DFT results

Q: What does Boltzmann equation in r2SCAN, with Mn's mass set to 300 give for Mn2CrSbO6 (R3) (temperature: 300, mass of: Mn, mass: 300.0) (remark: without scattering by spins)?
A: The b-axis lattice thermal conductivity at 300 K (BTE, r2SCAN) with the atomic mass of one element changed is 7.53 W/m-K and the phonon thermal conductivity in the c direction at 300 K from the BTE with r2SCAN force constants and one element assigned a different mass is 5.87 W/m-K.

Task: estimate the DFT-HSE06 result for Ge2Te3 (C2/c).
Answer: atomic volume 39.2 Å³ per atom

Task: estimate the DFT-HSE06 result for Sc3MoO6 (scandium molybdenum oxide) (R-3).
Answer: atomic volume 11.9 Å³ per atom

Task: estimate the DFT-r2SCAN result for the Ni-Ga compound Ni3Ga7 (Im-3m).
Answer: shear modulus 64 GPa and tensile modulus 163 GPa

Q: What does DFT-HSE06 give for double perovskite Ba2MgWO6 (Fm-3m)?
A: The highest Γ-point phonon frequency without LO–TO splitting (HSE06) is 832 cm^-1, the maximum IR mode intensity calculated with HSE06 is 5566 km/mol per formula unit, the ΣI_IR/V (all modes, HSE06) is 73.57 km/mol per Å³, the fraction of the total IR intensity in the strongest line (HSE06) is 57 % and the wavenumber of the most intense infrared band calculated with HSE06 is 274 cm^-1.
When it is measured, the highest zone-centre phonon is 812 cm⁻¹ (powder, Raman).

Q: What does strained cells' levels (r2SCAN, without spin-orbit coupling) give for wurtzite-kesterite Ag2ZnSiS4?
A: The deformation potential constant for holes is 1.9 eV.

Task: estimate the HSE06+D3 result for PbS2 (lead sulfide) (P-3m1).
Answer: atomic volume 22.8 Å³ per atom

Q: What does DFT-r2SCAN give for Li2CaBr4 (C2/m)?
A: The compression modulus is 15 GPa.